| Compound | Space group | Case | experimental value | Functional | Remark | Volume [Å³/atom] |
|---|---|---|---|---|---|---|
| GaBP2 | R3m | - | - | PET-OMat-S (machine-learned potential) | - | 16.1 |
| hexagonal MoP | - | -0.8% uniaxial strain parallel to [11-20] | unstrained MoP (P-6m2): volume 14.35 Å³/atom (diffraction) | DFT (PBE) | - | 14.5 |
| ScInAl2N4 | I-4 | -3% biaxial strain in the (001) plane | - | PET-OMAD-S (machine-learned potential) | - | 12.2 |
| Ga<sub>2</sub>AlP<sub>2</sub>As | P3m1, trigonal | - | - | PET-OMat-S (machine-learned potential) | - | 21.8 |
| tetragonal BaTiO<sub>3</sub> | P4mm, tetragonal | (110) biaxial strain, ε = -2.4% | unstrained BaTiO3 (P4mm): volume 12.86 Å³/atom (diffraction) | rigid-ion Morse (force field) | doubtful | 12.4 |
| rutile-type SiO<sub>2</sub> | - | - | volume 7.77 Å³/atom (300 K, diffraction) | r2SCAN+D3(BJ) | - | 7.7 |
| HfSiO4 | Imm2 | at 7.5 GPa | HfSiO4 (I41/amd) at ambient pressure: volume 10.73 Å³/atom (diffraction) | PET-MAD-S 1.6 (machine-learned potential) | - | 17.4 |
| Ti<sub>2</sub>VCu<sub>3</sub> | P3m1, trigonal | pressurized to 8 GPa | - | AM05 | - | 12.6 |
| Mn5Co4Ni | P4/mmm | - | - | PET-OMat-S (machine-learned potential) | - | 11.8 |
| Ti | Fm-3m | - | Ti (P63/mmc): volume 17.64 Å³/atom (diffraction) | r2SCAN meta-GGA | - | 17.4 |
| AuBe | R-3m, rhombohedral | - | AuBe (P213): volume 12.71 Å³/atom (diffraction) | PET-MAD-S 1.6 (machine-learned potential) | doubtful: it relaxed to a cell whose proportions differ from the given one's by over 8% | 13.6 |
| MnFe<sub>2</sub>Ni | C2/m, monoclinic | (001) biaxial strain, ε = -1% | - | MEAM (force field) | - | 11.7 |
| W2S3Se | P3m1 | - | - | GFN1-xTB (tight binding) | - | 17.4 |
| Sr<sub>2</sub>ZrTiO<sub>6</sub> | Amm2, orthorhombic | pressurized to 6 GPa | - | rigid-ion Morse (force field) | doubtful | 12.9 |
| CdZnP<sub>4</sub> | F222, orthorhombic | - | - | PET-OMat-S (machine-learned potential) | - | 21.0 |
| InGaN<sub>2</sub> | P3m1, trigonal | - | - | vdW-DF-cx | - | 13.8 |
| GeZrSi2O8 | I-4m2 | - | - | MACE-MPA-0 (machine-learned potential) | - | 10.5 |
| TaW<sub>4</sub>Mo<sub>3</sub> | Cmmm, orthorhombic | +1% uniaxial strain parallel to [010] | - | DFT (PBEsol) | - | 15.9 |
| NbCoAl | Amm2, orthorhombic | -0.5% uniaxial strain parallel to [010] | - | DFT (PBEsol) | - | 13.6 |
| Si<sub>2</sub>GeSn | R3m, rhombohedral | +1.6% uniaxial strain parallel to [1-100] | - | rSCAN | - | 24.6 |
| SrHgAsBr | Pmm2, orthorhombic | - | - | PET-MAD-S 1.6 (machine-learned potential) | - | 31.4 |
| GeSi<sub>2</sub>N<sub>4</sub> | P2<sub>1</sub>/m, monoclinic | (001) biaxial strain, ε = +0.8% | - | DFT (PBE) | - | 11.5 |
| TlCl | Fm-3m, cubic | - | TlCl (Pm-3m): volume 29.68 Å³/atom (diffraction) | AM05 | - | 32.4 |
| Sb8Te9 | R-3m | - | volume 31.85 Å³/atom (293 K, diffraction) | DFT-LDA | - | 31.2 |